Simulation summary

Pd5GaP in P4/mmm, #123 by r2SCAN meta-GGA -> cell length a 3.899 Å, c-axis lattice parameter 6.795 Å, density 10.18 g/cc, mean nearest-neighbor separation 2.510 Å; vs experimental value: a = 3.871, c = 6.735 Å (tetragonal)
Ga5AlP2As4 in Pmm2, #25 by GFN1-xTB (tight binding) -> bulk modulus K 52 GPa
LiSbSe2 in R-3m, #166 by DFT-LDA -> lowest zone-center optical phonon frequency (negative if imaginary) 78.02 cm⁻¹
Ca2OsBiO6 in R-3, #148 by r2SCAN meta-GGA -> total magnetic moment per atom 0.30 μ_B/atom
wurtzite GaSb by HSE06 hybrid DFT -> calculated energy band gap 0.57 eV; vs experimental value: GaSb (P63mc): band gap = 0.84 eV (nanostructure, monochromated valence EELS onset)
ZnSnO3 in R32, #155 by DFT (PBEsol) (remark: without LO-TO splitting) -> maximum zone-center phonon frequency (no LO-TO splitting) 644 cm⁻¹
CuAgP2N4 in I-4 by SOGGA -> mean atomic volume 10.1 Å³/atom
Sc5Bi in Cmmm, #65 by r2SCAN+D3(BJ) (remark: doubtful: it includes the strain energy of another functional's geometry) -> E_form -0.27 eV per atom